DFT results

BiF5 (space group I4/m)
functional: PBE+D3(BJ)
mean atomic volume: 15.6 A^3/atom
measured: volume 15.26 Å³/atom (diffraction)

ordered CdTe0.75Se0.25 (space group P-43m)
functional: PET-MAD-S 1.6+D3(BJ) (machine-learned potential)
mean atomic volume: 33.0 A^3/atom